Simulation summary

MoNbTe8W2 [P3m1] by r2SCAN+rVV10 → electronic DOS in a window of about ±0.4 eV centered on the Fermi energy 0.300 states/eV per atom
permingeatite (Cu3SbSe4), molybdenum substituting for antimony, site fraction 1/4 by DFT-PBEsol → substitution energy 0.23 eV
Cl2I2In2RbTl [P2/m] by DFT-PBEsol → atomic volume 38.2 Å^3/atom
Al12AuPtSr2 [I4/mmm] by DFT (LDA) → atomic volume 19.5 Å^3/atom
O6Pd3Zn [Cmmm] by DFT (r2SCAN) → computed maximum gap around the Fermi energy 0.287 eV, computed energy separation between the highest filled and lowest empty states 0.287 eV
Zn4Te3S [P-43m] by Stillinger-Weber (force field) → atomic volume 26.1 Å^3/atom
rocksalt SSr [Fm-3m], neutral hydrogen at an interstitial site, in the sulfur-rich limit, using a cell of 32 atoms by DFT (r2SCAN) → formation enthalpy 2.00 eV
MoP [P3m1], niobium substituting for molybdenum, site fraction 1/18 by DFT (r2SCAN) → cell length a 3.239 angstrom, lattice constant c 3.191 angstrom, average bond length at the dopant site (6 nearest neighbors) 2.483 angstrom, ΔV_atom/V_atom 0.556 %
MgTl2SnS4 [I-42m], Ge substituting for Sn, 1 in 4 by hybrid DFT (HSE06) → computed maximum gap around the Fermi energy 1.482 eV, computed energy separation between the highest filled and lowest empty states 1.482 eV
BaNiO5Yb2, (100) slab, approximately 7 Å thick, with Co on the outermost Ni sites by DFT (r2SCAN) (remark: 4f moments left out) → magnetization M 0.28 μB/atom
Rb2PBr5 [I4mm] by DFT (r2SCAN) → electron effective mass m* 0.63 m_e
BiSe2Ti [P-6m2] by hybrid DFT (HSE06) → maximum local spin moment 0.739 μ_B
I2S2Zr [C2/m] by DFT (LDA) (remark: doubtful) → electron effective mass m* 1.44 m_e
Te2V [P-3m1], platinum substituting for vanadium, site fraction 1/9 by hybrid DFT (HSE06) → electronic DOS in a window of about ±0.4 eV centered on the Fermi energy 0.320 states/eV per atom, DOS spin polarization near EF 20.92 %, net μ_spin per cell 11.65 μ_B, maximum local spin moment 1.996 μ_B
F6Mg2Sr [P-31m], copper substituting for magnesium, site fraction 1/6 by LDA+U → net μ_spin per cell 1 μ_B, maximum local spin moment 0.824 μ_B
IrCo2Al3 [P4/mmm], neutral Ir-on-Al antisite (next to 6 Al and 8 Co), 24-atom cell by PBEsol+DMFT → largest lasting magnetic moment of any d shell in the paramagnetic regime 0.338 μ_B, largest equal-time local magnetic moment of any d shell 1.375 μ_B
AuCl4Rb [C2/c], cadmium substituting for gold, site fraction 1/6 by r2SCAN+rVV10 → computed maximum gap around the Fermi energy 1.833 eV, computed energy separation between the highest filled and lowest empty states 0.415 eV [lab value: undoped AuCl4Rb (layered ABX4 type, monoclinic, C2/c): optical gap 2.37 eV (powder absorption spectroscopy)]
Ag3Sc3Se5Te [P31m] by DFT (r2SCAN) → transverse sound velocity vt of the polycrystalline aggregate 1.838 km s⁻¹, θD^el 217.8 K
Bi2LaO6Sc [R3] by hybrid DFT (HSE06) → computed maximum gap around the Fermi energy 4.283 eV, computed energy separation between the highest filled and lowest empty states 4.283 eV
Pd14ScZn [P4/mmm] by r2SCAN+SOC (remark: doubtful: it includes the strain energy of another functional's geometry) → heat of formation -0.32 eV per atom
LaPd9Y2 [P4/mmm], neutral palladium vacancy (site 1 of 4), 24-atom host supercell, chemical potentials taken from the elemental phases by hybrid DFT (HSE06) (remark: doubtful: it includes the strain energy of another functional's geometry) → formation enthalpy 1.54 eV
Ca2NSrZn [Pmmm], potassium substituting for strontium, site fraction 1/6 by optB88-vdW (remark: doubtful: it includes the strain energy of another functional's geometry) → substitution energy 1.39 eV
Cr4ZnGaS8 [I-4m2] by DFT (r2SCAN) → electronic DOS in a window of about ±0.4 eV centered on the Fermi energy 0.337 states/eV per atom, DOS spin polarization near EF 53.98 %, maximum local spin moment 2.975 μ_B
Al3As6BGa2 [Pm], neutral aluminum vacancy (site 2 of 3), 24-atom host supercell, chemical potentials taken from the elemental phases by DFT (LDA) (remark: doubtful: it includes the strain energy of another functional's geometry) → formation enthalpy 3.38 eV